First-principles data

According to DFT (PBEsol), a slab cut parallel to the (001) plane of Pt2Mo (around 12 angstroms thick, outermost platinum swapped out for palladium) has a density of electronic states g(E) within roughly 0.2 eV on either side of the Fermi level of 0.920 states/eV per atom. According to r2SCAN meta-GGA, the (110) facet of Ni2CoFe (space group Pmmm, No. 47) (4.0 Å thick film) has a density of electronic states g(E) within roughly 0.2 eV on either side of the Fermi level of 0.813 states/eV per atom, a degree of spin polarisation around EF of -58.16 % and a maximum spin magnetic moment on a single atom of 3.058 Bohr magnetons. According to r²SCAN+rVV10, Hf4C3N (space group Pm-3m) (remark: doubtful: it includes the strain energy of another functional's geometry) has a mixing enthalpy with respect to Fm-3m HfN and Fm-3m HfC of -65.85 meV per atom. At the PBE0@PBE level, a (110) film of GaSb (about 11 Å thick, with As for the outermost Sb) shows a valence band maximum below the vacuum level of 5.27 eV. According to rSCAN, Ag (space group Im-3m, No. 229) has a cell volume per atom of 17.4 Å³ per atom. Measurements on Ag (Fm-3m) find a volume of 16.87 Å³/atom (diffraction). At the DFT-LDA level, SnGe3 (space group R3m, No. 160) shows a density of electronic states g(E) within roughly 0.2 eV on either side of the Fermi level of 0.091 states/eV per atom. According to HSE06@PBE, a sheet of GeO (space group P4/nmm) (3 layers) has a calculated min. direct gap of 2.120 eV. According to PBE+D3(BJ), Pb substituting for Bi (site 1 of 2) in Bi2Sb2SeTe5 (space group R3m) (16.7% Pb) has a lattice parameter a of 4.281 Å, a lattice parameter c of 59.39 Å, an average bond length at the dopant site (6 nearest neighbors) of 3.174 Å and a ΔV/V (per-atom volumes) of -0.390 %. According to EAM (force field), Ni7PtCo2Fe2 (space group Pmm2, No. 25) has a G_Hill of 65.75 GPa and a VRH-averaged elastic modulus E of 175.0 GPa. According to PET-OMat-S (machine-learned potential), a neutral Cl vacancy (4-fold site) in KSn2Cl5 (space group Fmmm) (32-atom cell, from the pure elements) (remark: doubtful) has an energy of formation of 2.93 eV. At the PBEsol+D3(BJ) level, the (100) facet of ZnCu6 (space group C2/m, No. 12) (5.1 Å thick film) (remark: doubtful) shows a density of electronic states g(E) within roughly 0.2 eV on either side of the Fermi level of 0.281 states/eV per atom. According to DFT-LDA, Mg2Zn2STe3 (space group Pmm2) has a cell volume per atom of 27.6 Å³ per atom.